When Te8O17F15 in P-1 is calculated with HSE06, the calculated least direct gap is 2.91 eV, the density is 4.49 g/cm³ and the energy above competing phases is 26 meV/atom.
When aluminum germanide (Al$_{6}$Ge) in Amm2 is calculated with r2SCAN, the formation energy is 0.0 eV/atom.
When copper titanium molybdenum oxide (CuTi$_{2}$MoO$_{6}$) in R3 is calculated with r²SCAN+U, the net magnetic moment is 0.0 μB/atom.
When a (010)-oriented perovskite SmTaON$_{2}$ surface is calculated with r²SCAN+rVV10 (remark: perhaps lowered by a distortion), the surface energy is 1.8 J/m2.
When Sr9LaNi5O20 in I4 is calculated with r2SCAN, the volume is 13 Å³/atom.
We ran r²SCAN+DMFT at 600 K with a fixed double counting on Y$_{2}$Mn$_{3}$Ni intermetallic in R$\bar{3}$m (double counting: fixed, bands: r2scan, kelvin: 600) and found that its magnetic ions' share of the states at the poorer edge of the gap by DMFT, taken as 0 if there is no gap or a wide band sets it is 0.00 %.
When ZrTi2Fe2Rh3Sn3 in P3m1 is calculated with r2SCAN, the bulk modulus is 154 GPa.
When gold aluminum silicide (Au$_{2}$Al$_{3}$Si$_{5}$) in P2/c is calculated with PET-MAD, harmonic, on a structure that the potential relaxed and DFT didn't, the lowest optical phonon at Γ (negative if imaginary) by a learned potential is 19 cm⁻¹, the highest phonon at Γ without the LO shift by a learned potential is 509 cm⁻¹, the lowest phonon among the waves that double the cell (negative if imaginary) by a learned potential is 8 cm⁻¹, the most imaginary phonon (negative, or 0 if there is none) by a learned potential is 0 cm⁻¹, the top of the phonon spectrum by a learned potential is 509 cm⁻¹ and the mean phonon frequency by a learned potential is 258 cm⁻¹.
We ran HSE06 on chalcopyrite ZnGeP2 in I-42d and found that its calculated band gap is 1.9 eV. Experimentally, it has a band gap of 2.0 eV (single crystal, absorption edge and electroreflectance).
We ran AMSET (on r²SCAN's bands) on LiBaMgSbTe in Pnma (light: 638, lifetime: 1, gap: HSE06, bands: semilocal, shift: 0.44) (remark: with an input set by hand) and found that its mobility of electrons in the cell is 39.2 cm²/(V s) and its mobility of holes in the cell is 35.6 cm²/(V s).
We ran r2SCAN on lead titanium nitride (PbTi$_{13}$N$_{13}$) in P4/nmm and found that its formation energy is -1.8 eV/atom.
When Mg$_{2}$ZrAu intermetallic in P3 is calculated with r2SCAN, the formation energy is -0.4 eV/atom.
We ran r2SCAN on NdRu2O5 in Pbam, No. 55 and found that its volume is 12 Å³/atom.
We ran r²SCAN+rVV10 on platinum iridium bromide (PtIrBr$_{7}$) in C2/c and found that its density is 6.42 g/cm³, its energy above competing phases is 10 meV/atom and its cohesive energy is 3.01 eV/atom.
When magnesium manganese molybdenum oxide (MgMn$_{2}$MoO$_{6}$) in R$\bar{3}$m is calculated with r²SCAN+U, the net magnetic moment is 0.0 μB/atom.
We ran r²SCAN+rVV10 on bismuth ruthenium oxide (BiRu$_{2}$O$_{5}$) in Pnma and found that its calculated band gap is 0.0 eV.
We ran r2SCAN on Ca3N2 in Pnma (no spin) and found that its formation energy is -0.8 eV/atom. Experimentally, Ca3N2 (Ia-3) has a formation enthalpy of -108.2 kcal/mol (298 K).
When iron zirconium oxide (Fe$_{2}$ZrO$_{4}$) in I$\bar{4}$ is calculated with r2SCAN, the largest atomic moment is 3.32 μB, the magnetisation is 0.00 T and the lead of parallel spins over the best other order is -30 meV per magnetic atom.
When Pt$_{2}$O$_{2}$(SeO$_{3}$) in P2$_{1}$/m is calculated with r²SCAN+rVV10, the calculated band gap is 0.1 eV.
When K$_{2}$Na$_{2}$Nb$_{2}$VMoO$_{12}$ in P4mm (no spin) is calculated with r2SCAN, the formation energy is -2.5 eV/atom.
We ran r2SCAN on Y2Ti3B2 in Cm and found that its density is 4.52 g/cm³, its energy above competing phases is 71 meV/atom, its cohesive energy is 5.39 eV/atom and its states at Fermi level is 0.67 per eV per atom.
When aluminum niobium oxide (AlNbO$_{3}$) in P$\bar{1}$ is calculated with r2SCAN, the volume is 11 Å³/atom.
When the (210) face of HfZn intermetallic in Pm$\bar{3}$m is calculated with r2SCAN, the work function is 4.1 eV.
We ran r²SCAN+U on CaYTi2O6 in P21 and found that its shear modulus is 80 GPa and its Young's modulus is 210 GPa.
When Ta4N in P2/m is calculated with r2SCAN, the density is 15.87 g/cm³, the energy above competing phases is 5 meV/atom, the cohesive energy is 7.94 eV/atom and the states at Fermi level is 0.48 per eV per atom.
When magnesium silver antimonide (Mg$_{4}$AgSb$_{3}$) in R3m is calculated with r²SCAN+rVV10, the net magnetic moment is 0.0 μB/atom.
When Hf$_{2}$TaC$_{2}$N in R$\bar{3}$m is calculated with r2SCAN, the density is 13.61 g/cm³, the energy above competing phases is 67 meV/atom, the cohesive energy is 8.03 eV/atom and the states at Fermi level is 0.33 per eV per atom.
When Li$_{3}$Ti$_{3}$SbTe$_{4}$ in R3m is calculated with r2SCAN, the largest atomic moment is 1.28 μB, the magnetisation is 0.00 T and the size of the spin polarisation at Fermi level is 0.00 %.
We ran r²SCAN+rVV10 on 1T-VS$_{2}$ and found that its density is 3.62 g/cm³, its cohesive energy is 4.73 eV/atom and its states at Fermi level is 0.152 per eV per atom.
When WBe$_{2}$ intermetallic in P6/mmm is calculated with r2SCAN, the calculated band gap is 0.0 eV.
We ran r2SCAN on iron germanide (FeGe$_{2}$) in Cmce and found that its largest atomic moment is 2.15 μB, its magnetisation is 0.00 T, its size of the spin polarisation at Fermi level is 0.00 % and its lead of parallel spins over the best other order is -139 meV per magnetic atom. Measurements on FeGe2 (I4/mcm) find an ordered moment of 1 μB (for Fe, 4.2 K, approximate).
When BaLaYHfO6 in P21 is calculated with HSE06, the calculated least direct gap is 5.98 eV and the calculated band gap with spin-orbit coupling is 5.95 eV.